Calculations on zinc-blende AlP (F-43m) (at 1.5 GPa) with DFT-PBE yield a volume of 20.5 Å³ per atom.
Calculations on TaIrCo₂ (P4/mmm) with DFT-PBE yield a volume of 13.1 Å³ per atom.
Calculations on rock-salt MgS (Fm-3m) (at 10 GPa) with DFT-PBEsol yield a volume of 15.7 Å³ per atom. Experiment gives MgS (Fm-3m) at ambient pressure a volume of 17.61 Å³/atom (diffraction).
Calculations on HfSiC₂ (P4̄m2) with DFT-PBE yield a volume of 13.3 Å³ per atom.
Calculations on thallium indium sulfide-II with DFT-PBEsol yield a volume of 23.4 Å³ per atom. Experimentally, it has a volume of 23.39 Å³/atom (diffraction).
Calculations on NbAl₂Ir (P4/mmm) with DFT-r2SCAN yield a volume of 15.2 Å³ per atom.
Calculations on cooperite (platinous sulfide) (-0.75% uniaxial deformation along [001]) with PET-OMat-S (machine-learned potential) yield a volume of 19.0 Å³ per atom. When unstrained PtS (P42/mmc) is measured, the volume is 18.36 Å³/atom (diffraction).
Calculations on NaNCSe (R3m) with WC yield a volume of 21.7 Å³ per atom.
Calculations on LaMgBN (P4/nmm) with DFT-PBE yield a volume of 15.9 Å³ per atom.
Calculations on antifluorite dilithium oxide (P = 3 GPa) with DFT (LDA) yield a volume of 7.7 Å³ per atom. As measured, Li2O (Fm-3m) at ambient pressure has a volume of 8.18 Å³/atom (diffraction).
With PET-OMAD-S+D3(BJ) (machine-learned potential), we obtain for InAlO₃ (R3m) (-1.5% (0001) biaxial strain) a volume of 10.6 Å³ per atom.
With DFT-PBEsol, we obtain for Ti₂NbCN₂ (I4mm) a volume of 9.9 Å³ per atom.
With DFT-PBEsol, we obtain for germanium carbide (R3̄m) a volume of 12.2 Å³ per atom.
Calculations on LiCu2Al (Fm-3m) with DFT-PBEsol yield a volume of 12.3 Å³ per atom.
With PET-OMat-S (machine-learned potential), we obtain for Na₄Cl₃F (Pm3̄m) a volume of 21.0 Å³ per atom.
With DFT (LDA), we obtain for BeO (P42/mnm) a volume of 7.0 Å³ per atom. In the lab, it shows a volume of 6.97 Å³/atom (diffraction).